When pyrochlore lanthanum hafnium oxide is calculated with LAK, the formation energy from the elements is -3.88 eV atom⁻¹.
When cubic BZO is calculated with vdW-DF3-opt2 (remark: without LO-TO splitting), the ω<sub>max</sub>(Γ) is 504 cm-1. Experiment gives BaZrO3 (Pm-3m) a highest zone-centre phonon of 516 cm⁻¹ (cubic perovskite, single crystal, infrared reflectivity with Kramers-Kronig analysis).
When antifluorite dipotassium telluride is calculated with HSE, the formation energy from the elements is -1.15 eV atom⁻¹.
We ran r²SCAN on Co3CeB2 (P6/mmm) and found that its energy of cohesion is 5.48 eV atom⁻¹.
We ran an optimally tuned hybrid with spin-orbit coupling on defect chalcopyrite ZnGa2S4 (I-4) (on the r2SCAN structure) and found that its computed VBM–CBM gap is 4.04 eV.
We ran LAK on D023 hafnium trialuminide and found that its formation energy from the elements is -0.42 eV atom⁻¹. In the lab, HfAl3 (I4/mmm) shows a formation enthalpy of -148 kJ/mol, or -0.384 eV per atom (give or take 0.021, at 300 K, by direct drop calorimetry).
When zero-dimensional perovskite tetracesium lead hexabromide (R-3c) is calculated with BEEF-vdW, the cell volume per atom is 47.1 A^3/atom. As measured, it has a volume of 42.74 Å³/atom (293 K, diffraction).
When Sr3Ga3TaSi2O14 (P321) is calculated with r²SCAN, the electronic contribution to the dielectric constant is 3.22.